Q: What does r2SCAN meta-GGA give for orthorhombic K2Au3 (Immm)?
A: The volume is 27.0 Å³ per atom.
As measured, K2Au3 (Immm) has a volume of 27.04 Å³/atom (diffraction).

Q: What does r2SCAN meta-GGA give for cubic Ag7Cd (Fm-3m)?
A: The volume is 17.6 Å³ per atom.

Task: estimate the HSE06+D3 result for orthorhombic (NH4)2HgCl4 (Cmce).
Answer: formation energy -0.71 eV per atom

Task: estimate the r2SCAN meta-GGA result for the (110) surface plane of orthorhombic MnPd3Ge2 (Pnma).
Answer: surface energy 1.23 J/m²